First-principles data

Formula; Symmetry; System; Functional; Remark; Volume [Å³/atom]; experiment
tetragonal HfCoNiSi2; #119; (100)-plane biaxial strain: -1.5%; DFT (PBEsol); -; 12.9; -
Pt4GeSi3; Pmc21; -2% uniaxial strain along [010]; PET-OMAD-S (machine-learned potential); -; 15.1; -
SiCO4; Cmmm; at 5 GPa; r2SCAN+rVV10; -; 7.1; -
tetragonal LaCeB8C4; #139; -; DFT-LDA; -; 9.0; -
δ′-NbN; P63/mmc; -; SevenNet-l3i5 (machine-learned potential); -; 11.1; volume = 10.55 Å³/atom (diffraction)
tetragonal CrNbO4; #119; (110)-plane biaxial strain: -0.5%; r2SCAN meta-GGA; -; 11.9; -
ZrCoH3; Cmcm; -; SevenNet-l3i5 (machine-learned potential); -; 8.0; -
CSi3; R3m; -; DFT (PBE); -; 14.8; -
orthorhombic WMoSe4; #31; -; PBE+D3(BJ); -; 20.3; -
monoclinic PdSb2; #15; -; PET-OMat-S (machine-learned potential); -; 26.6; PdSb2 (Pa-3): volume = 22.51 Å³/atom (diffraction)
orthorhombic BaGa2Al2; #44; -; DFT (PBE); -; 23.6; -
trigonal Au3CdPb; #156; -1.5% [11-20] uniaxial strain; PET-OMAD-S (machine-learned potential); -; 21.5; -
Ti2N2ClBr; Pmm2; +1.5% biaxial strain in the (001) plane; PBE+D3(BJ); -; 17.6; -
trigonal Al3P2As; #164; (0001)-plane biaxial strain: +1%; MACE-MPA-0 (machine-learned potential); -; 17.1; -
cubic KBiZr2O6; #225; -; r2SCAN meta-GGA; doubtful; 14.1; -
orthorhombic ScNbO4; #65; -; SevenNet-0 (machine-learned potential); -; 12.3; -
tetragonal BaPbSn2O6; #123; -; DFT (PBEsol); -; 13.8; -
trigonal In6P3As2Sb; #156; -; rSCAN; -; 28.0; -
Ta2O5; Pmmn; -1.2% biaxial strain in the (001) plane; DFT (PBEsol); -; 13.6; unstrained Ta2O5 (Pmmm): volume = 12.73 Å³/atom (diffraction)
D022 NbAl3; #139; -; DFT-LDA; -; 15.3; -
stannite Cu2CdSnS4; I-42m; +2.4% biaxial strain in the (001) plane; PBE+D3; -; 21.7; -
monoclinic HfTiSi2; #11; -2.4% [001] uniaxial strain; MACE-MPA-0 (machine-learned potential); -; 15.9; -
orthorhombic TiSn2SiO8; #35; -; MACE-MPA-0 (machine-learned potential); -; 10.8; -
cubic perovskite CaMoO3; Pm-3m; -; PET-OMat-S (machine-learned potential); -; 13.0; CaMoO3 (Pnma): volume = 11.84 Å³/atom (diffraction)
trigonal MnPdTe2; #164; -1% [0001] uniaxial strain; SevenNet-0 (machine-learned potential); -; 22.8; -
L12 LaSn3; -; +2.25% [001] uniaxial strain; r2SCAN meta-GGA; -; 27.8; unstrained LaSn3 (Pm-3m): volume = 27.34 Å³/atom (diffraction)
rhombohedral ZrSi2N4; #160; -; PET-OMAD-S (machine-learned potential); -; 10.2; -
ZrTi3O8; Cm; +0.8% biaxial strain in the (100) plane; rigid-ion Morse (force field); -; 13.0; -
monoclinic SrC2; -; -2% [001] uniaxial strain; DFT-LDA; -; 18.0; unstrained SrC2 (C2/c): volume = 19.25 Å³/atom (diffraction)
tetragonal SrCoSeO2; #123; -; PET-OMat-S (machine-learned potential); -; 16.3; -
orthorhombic RuNbO4; #65; -; PET-OMat-S (machine-learned potential); -; 11.5; -
tetragonal GeSe2; #122; -; DFT (PBE); -; 29.6; -